C10H2Br2O2S2 (C2/c): calculated and measured properties

### Volume
| source | value | notes |
|---|---|---|
| HSE06+D3 | 15.56 Å³/atom | calculated |
| r2SCAN+D3(BJ) | 14.52 Å³/atom | calculated |
| rVV10 | 14.35 Å³/atom | calculated |
| experiment | 14.72 Å³/atom | 100 K, diffraction |